With r²SCAN, we obtain for Ru2Si (Pnma) a mean atomic volume of 13 Å³ per atom.
Calculations on O$_{32}$S$_{8}$Te$_{7}$Ti (No. 1) with HSE06 yield a mean atomic volume of 16 Å³ per atom.
With r²SCAN, we obtain for Mo$_{24}$PtW$_{7}$ (No. 225) a mean atomic volume of 16 Å³ per atom.
With r2SCAN+rVV10, we obtain for Ca$_{3}$Li$_{2}$P$_{4}$Zn$_{2}$ (No. 164) a mean atomic volume of 19 Å³ per atom.
Calculations on CrMn$_{3}$O$_{16}$P$_{4}$ (No. 6) with r2SCAN+U yield a mean atomic volume of 11 Å³ per atom.
Calculations on SrMnGe (P4/nmm) with r²SCAN yield a mean atomic volume of 24 Å³ per atom. Measurements on SrMnGe (P4/nmm) find a volume of 24.26 Å³/atom (diffraction).
Calculations on Ca$_{3}$N$_{3}$V (No. 63) with r²SCAN yield a mean atomic volume of 16 Å³ per atom. Experiment gives it a volume of 16.02 Å³/atom (diffraction).
Calculations on CePt2In6Pb (I4/mmm) with r2SCAN+rVV10 yield a mean atomic volume of 23 Å³ per atom.
With r2SCAN+rVV10, we obtain for AuClO$_{3}$Se (No. 2) a mean atomic volume of 18 Å³ per atom. In experiments on it, the volume is 17.79 Å³/atom (diffraction).
With HSE06+D3, we obtain for In$_{2}$MgS$_{2}$Te$_{2}$ (No. 166) a mean atomic volume of 28 Å³ per atom.
With r2SCAN+rVV10, we obtain for Ga$_{2}$GeN$_{4}$Zn (No. 31) a mean atomic volume of 11 Å³ per atom.
With r²SCAN, we obtain for double perovskite Ba2ScNbO6 (Fm-3m) a mean atomic volume of 14 Å³ per atom.